Crystal & Symmetry & Case & experiment & Method & Calculated band gap [eV] \\
\hline
SnSiO$_{4}$ & Pmmm & at a pressure of 5 GPa & - & r2SCAN & 2.83 \\
CoZnO$_{3}$ & R$\bar{3}$ & - & - & PBEsol & 0.00 \\
CaZn$_{2}$Sb$_{2}$ & I4/mmm & at a pressure of 4 GPa & CaZn2Sb2 (P-3m1) at ambient pressure: band gap 0.26 eV (polycrystal, thermal gap from the Seebeck maximum) & PBE+D3 & 0.00 \\
Lu2GaAlS5O & Cm & - & - & HSE06@PBE & 2.01 \\